When UMo2 (space group Cmcm) is calculated with DFT-LDA, the volume is 17.5 Å³ per atom.
When ordered CdSiP0.5As1.5 (space group Cm) (P1 chemical order, 50% hetero-pairs) is calculated with PET-OMat-S (machine-learned potential), the volume is 24.4 Å³ per atom.
When ordered Mo0.5W0.5Ir3Ge4 (space group R3) is calculated with DFT (PBEsol), the volume is 15.0 Å³ per atom.
We ran r2SCAN+D3(BJ) on Bi4As2Se3 (space group P-3m1) and found that its volume is 27.9 Å³ per atom.
We ran DFT (PBEsol) on FeGaAl (space group I4mm) and found that its volume is 12.5 Å³ per atom.
We ran PET-OMAD-S (machine-learned potential) on CaScAgTe3 (space group Cmcm) and found that its volume is 26.6 Å³ per atom.
When CuAgSn6 (space group R-3) is calculated with SG4, the volume is 23.7 Å³ per atom.
When BaBi4O6Br2 (space group I4/mmm) is calculated with HSE06+D3(BJ), the volume is 18.6 Å³ per atom.
When NdZnAl (space group P-62m) is calculated with r2SCAN meta-GGA, the volume is 21.8 Å³ per atom.
We ran r2SCAN+rVV10 on ordered HgS0.25Se0.75 (space group P3m1) and found that its volume is 28.4 Å³ per atom.
When Ba2CdN2 (space group I4/mmm) is calculated with MACE-MPA-0 (machine-learned potential), the volume is 24.5 Å³ per atom.
Experiment gives unstrained BeO (P42/mnm) a volume of 6.97 Å³/atom (diffraction). When beta-beryllia (-3% [100] uniaxial strain) is calculated with MACE-MPA-0 (machine-learned potential), the volume is 7.1 Å³ per atom.
When TiCo6Si5 (space group Cmmm) (at 3 GPa) is calculated with PET-OMat-S (machine-learned potential), the volume is 11.0 Å³ per atom.
We ran r2SCAN+D3(BJ)-ATM+SOC on Ag2S3 (space group R-3m) and found that its volume is 17.6 Å³ per atom.
When Nb4Au (space group Fmmm) (-2.4% [001] uniaxial strain) is calculated with PET-OMAD-S (machine-learned potential), the volume is 17.3 Å³ per atom.
When Ti2Ag5 (space group I4/mmm) (+0.75% [100] uniaxial strain) is calculated with r2SCAN meta-GGA, the volume is 17.2 Å³ per atom.
As measured, WC (P-6m2) has a volume of 10.32 Å³/atom (diffraction). When hexagonal tungsten monocarbide (space group P-6m2) is calculated with HSEsol, the volume is 10.1 Å³ per atom.
As measured, WP (Pnma) has a volume of 14.39 Å³/atom (diffraction). When MnP-type WP (space group Pnma) is calculated with TPSS, the volume is 14.4 Å³ per atom.
When Ca8Pd5AuZn2 (space group Fmm2) (Fmm2 chemical order, 17% hetero-pairs) is calculated with r2SCAN meta-GGA, the volume is 24.3 Å³ per atom.
We ran HSE06 hybrid DFT on Ti3Mo4 (space group I4/mmm) and found that its volume is 15.9 Å³ per atom.
When Pb4MgSeTe4 (space group I4/mmm) is calculated with DFT (PBEsol), the volume is 31.4 Å³ per atom.
We ran DFT-LDA on IrCuS4 (space group Cmmm) and found that its volume is 16.9 Å³ per atom.
When SnGeSb (space group P-3m1) is calculated with DFT (PBEsol), the volume is 33.2 Å³ per atom.
We ran rigid-ion Morse (force field) on ZrSnSi2O8 (space group I-4) (+3% biaxial strain in the (001) plane) and found that its volume is 10.3 Å³ per atom.
Experiment gives CsVCl3 (P63/mmc) a volume of 27.28 Å³/atom (diffraction). When CsVCl3 (cesium trichlorovanadate(II)) (space group P63/mmc) is calculated with DFT (PBEsol) (remark: doubtful: the run may have ended in a false, metastable or unconverged electronic or spin state), the volume is 25.5 Å³ per atom.
When Ru3Pt2Ni (space group P3m1) is calculated with SevenNet-l3i5 (machine-learned potential), the volume is 14.2 Å³ per atom.
Measurements on C34H26 (P-1) find a volume of 10.18 Å³/atom (293 K, diffraction). We ran CHGNet 0.3.0+D3(BJ) (machine-learned potential) on C34H26 (space group P-1) and found that its volume is 9.1 Å³ per atom.
We ran r2SCAN meta-GGA on Ba2Pd3P3 (space group Immm) and found that its volume is 20.8 Å³ per atom.
We ran DFT (PBEsol) on Ba3ZrTi2O9 (space group Amm2) (+1% biaxial strain in the (001) plane) and found that its volume is 13.4 Å³ per atom.
We ran HSE06 hybrid DFT on TaWIr3Co3 (space group Amm2) and found that its volume is 13.6 Å³ per atom.
We ran r2SCAN meta-GGA on URhSn (space group P-62m) and found that its volume is 21.3 Å³ per atom.
When MoTa3Co7Cu (space group P3m1) is calculated with PET-OMat-S (machine-learned potential), the volume is 12.6 Å³ per atom.